First-principles data

alpha-LiAlO2 (space group R-3m), -1.2% biaxial strain in the (0001) plane / rigid-ion Morse (force field) / V/N 7.8 Å³/atom; vs expt.: unstrained LiAlO2 (P41212): volume = 10.43 Å³/atom (345 K, diffraction)
iron(II) sulfide (space group P4/nmm) / PET-OMat-S (machine-learned potential) (remark: not the ground state) / V/N 14.7 Å³/atom; vs expt.: volume = 17.03 Å³/atom (298 K, diffraction)
CoPd2Ni (space group Cm) / SevenNet-l3i5 (machine-learned potential) / V/N 13.4 Å³/atom
Ti2MoWFe8 (space group P3m1) / PET-OMat-S (machine-learned potential) / elastic stiffness constant C44 67.08 GPa